Within r²SCAN+rVV10, InLiMg2Te4 (Pc, monoclinic) is found to have a D_calc of 4.27 g cm⁻³, an energy above the convex hull of competing phases of 6 meV atom⁻¹ and a cohesive energy (E_coh) of 3.12 eV/atom.

Within DFT (PBE), B2Ir2Sr (I4/mmm, tetragonal) is found to have an E_f of -0.54 eV/atom.

Within DFT (r2SCAN), Li5O5Ta (C2/m, monoclinic) is found to have an E_f of -2.53 eV/atom.

Within DFT (PBE), K2PdO3 (C2/m) is found to have a total magnetic moment per atom of 0.00 Bohr magnetons per atom.

Nb5Ru4Zr (P2/m, monoclinic) (no spin) was studied in DFT (r2SCAN), where its calculated band-gap energy equals 0.00 eV.

Within DFT (r2SCAN), Li2ZnO2 (P222) is found to have a volume per atom of 9.9 Å³/atom.

Within DFT (PBE), rock-salt SeSn is found to have a volume per atom of 27.8 Å³/atom. Experimentally, SeSn (Fm-3m) has a volume of 27.27 Å³/atom (diffraction).

Within r²SCAN+rVV10, Pt3SnTl2 (P63/mmc, hexagonal) is found to have a D_calc of 14.57 g cm⁻³, a cohesive energy (E_coh) of 4.64 eV/atom and a D(E_F) of 0.35 per eV per atom.

Within DFT (r2SCAN), Co7Ga (Fm-3m, cubic) is found to have a total magnetic moment per atom of 1.49 Bohr magnetons per atom.

LiCaAlF6 (P42nm) was studied in hybrid DFT (HSE06), where its volume per atom equals 12.0 Å³/atom. When LiCaAlF6 (P-31c) is measured, the volume is 11.63 Å³/atom (diffraction).

CsS2Tb (R-3m, rhombohedral) was studied in DFT (r2SCAN), where its volume per atom equals 29.3 Å³/atom.

B2EuO6Si (R-3, rhombohedral) was studied in DFT (r2SCAN), where its D_calc equals 4.86 g cm⁻³, its energy above the convex hull of competing phases equals 83 meV atom⁻¹ and its cohesive energy (E_coh) equals 6.48 eV/atom.

B1 NY was studied in DFT (PBE), where its E_f equals -1.70 eV/atom. Experimentally, it has a formation enthalpy of -71.5 kcal/mol, or -1.55 eV/atom (fcc, 298 K).

BiTe2Tl (R-3m, rhombohedral) was studied in r²SCAN+rVV10, where its total magnetic moment per atom equals 0.00 Bohr magnetons per atom.

CuNi4Zr (F-43m, cubic) was studied in DFT (r2SCAN), where its E_f equals -0.34 eV/atom.

Within r²SCAN+U, Ba3Mn5O8 (P-4) is found to have a calculated band-gap energy of 1.43 eV.

Within DFT (PBE), BaPtSi (P213, cubic) is found to have a volume per atom of 25.1 Å³/atom.

ClErH2O2 (P21/m, monoclinic) was studied in vdW-DF-cx, where its volume per atom equals 11.4 Å³/atom. Experimentally, it has a volume of 11.92 Å³/atom (140 K, diffraction).

NaO6ScSi2 pyroxene was studied in an optimally tuned hybrid, where its calculated band-gap energy equals 8.94 eV.

Lu11Ag9F42 (P4/m) was studied in hybrid DFT (HSE06), where its total magnetic moment per atom equals 0.00 Bohr magnetons per atom.

Within r²SCAN+rVV10, Cl6MnNi (R-3, rhombohedral) is found to have a volume per atom of 19.6 Å³/atom.

Within DFT (PBE), Mn5Rh7Te2 (R-3m) is found to have a volume per atom of 15.1 Å³/atom.

Within r²SCAN+rVV10, Bi6Br3LaSe9 (P-6, hexagonal) (no spin) is found to have a D_calc of 7.18 g cm⁻³ and a cohesive energy (E_coh) of 3.29 eV/atom.

Within DFT (PBE), Al3LiSc3Si2 (P-62m, hexagonal) is found to have a calculated band-gap energy of 0.00 eV.

NdVO4 (I41/amd) (temperature: 1200) was studied in PET-OMat corrected by r²SCAN, by classical dynamics at 300 K, where its linear thermal expansion coefficient at room temperature from molecular dynamics with a DFT-corrected potential equals 4.9 10⁻⁶/K.

CsAuF4 (Immm) was studied in G0W0@r²SCAN (with r²SCAN's spin-orbit coupling added), where its calculated G0W0+SOC direct band gap equals 6.66 eV and its calculated G0W0+SOC direct–fundamental gap difference equals 0.18 eV.

Cr3Ru3SiP2 (P-62m) was studied in DFT (PBE), where its volume per atom equals 13.4 Å³/atom.

AsFeTi (P4/nmm, tetragonal) was studied in DFT (PBEsol), where its E_f equals -0.73 eV/atom.

NaNbO3 (Pna21, orthorhombic) was studied in DFT (r2SCAN), where its total magnetic moment per atom equals 0.00 Bohr magnetons per atom.

Au3Ho (Pmmn, orthorhombic) was studied in DFT (r2SCAN), where its G-modulus equals 24 GPa and its Young modulus equals 68 GPa.

Within r²SCAN+rVV10, Ba2HfTiSe6 (Cm) is found to have a D_calc of 5.96 g cm⁻³, an energy above the convex hull of competing phases of 27 meV atom⁻¹ and a cohesive energy (E_coh) of 5.06 eV/atom.

Within DFT (r2SCAN), O12Sc4Zr3 (P-1, triclinic) is found to have a calculated smallest direct gap of 4.67 eV.